r²SCAN run on ordered ScGa0.5Al0.5 [Pmma] finished: electronic density of states near the Fermi level (within about 0.2 eV) = 0.409 states/eV per atom
PBE0 run on chalcopyrite ZnSnAs2 finished: volume per atom = 25.4 Å^3/atom; vs observed: volume 25.04 Å³/atom (diffraction)
LDA run on TeSePtS6 [Cm] (remark: doubtful: it includes the strain energy of another functional's geometry) finished: formation energy from the elements = -0.14 eV atom⁻¹
r2SCAN+SOC run on molybdenum silicide (MoSi2) [P4/mmm], fixed MoAl2 cell finished: electronic density of states near the Fermi level (within about 0.2 eV) = 0.585 states/eV per atom
PBEsol+DMFT run on rhombohedral LaFeO3 [R-3c], -2% uniaxial strain along [0001] finished: largest lasting magnetic moment of any d shell in the paramagnetic regime = 4.631 μ_B, maximum equal-time d-shell moment = 4.665 μ_B
rVV10 run on 1T-TaTe2 [P-3m1] (remark: without LO-TO splitting) finished: highest phonon wavenumber at q = 0 (without LO–TO splitting) = 204 cm^-1
vdW-DF-cx run on CdAl2SeTe3 [P1], uniaxial strain ∥ [010]: -1.5% finished: theoretical energy band gap = 1.65 eV
r2SCAN+rVV10 run on W2IrNi [Pmm2] finished: volume per atom = 14.0 Å^3/atom